Formula, Space group, System, experiment, Functional, Remark, Work function [eV]
NZr(11-20), P63/mmc, 11.1 Å slab, NZr (Fm-3m): work function = 3.9 eV, DFT (PBEsol), -, 3.74
B2CrW(010), Amm2, 4.5 Å slab, -, rVV10, doubtful, 4.82
TiCoSi, Pnma, "(001) surface, 10.4 Å film", -, DFT (PBE), -, 3.74
Cu2ScZr(110), P4/mmm, 4.5 Å slab, -, r2SCAN meta-GGA, -, 3.58
Mn3Pd2Au, Cmmm, "(010) surface, 6.0 Å film", -, DFT (PBEsol), -, 4.51
hcp Hf(10-10), P63/mmc, 11.0 Å slab, Hf (P63/mmc): work function = 3.53 eV (thermionic), DFT (PBEsol), -, 3.97
Al6In, -, "slab cut parallel to the (100) plane, ~14 Å thick ({221} of the parent cubic lattice), outermost Al replaced by Sn", -, DFT (PBEsol), -, 4.09
CdI2-type Te2Ti, -, "isolated sheet, 2-layer-thick film", "Te2Ti (1T-CdI2 type, P-3m1): work function = 5.5 eV ((001) face, very-low-energy electron diffraction)", vdW-DF-C09, -, 4.96
Ag3Au(0001), P63/mmc, 7.1 Å slab, -, DFT (PBEsol), -, 4.86
AgCrS2(11-20), R3m, 5.2 Å slab, -, DFT (PBEsol), -, 4.99
WTe2, Pmn21, "sheet, 2 layers", "WTe2 (Pmn21): work function = 4.9 eV ((001) face, laser ARPES)", DFT (PBE), -, 4.21
epsilon-Au3In(100), -, 7.1 Å slab, -, revPBE+D3, -, 4.43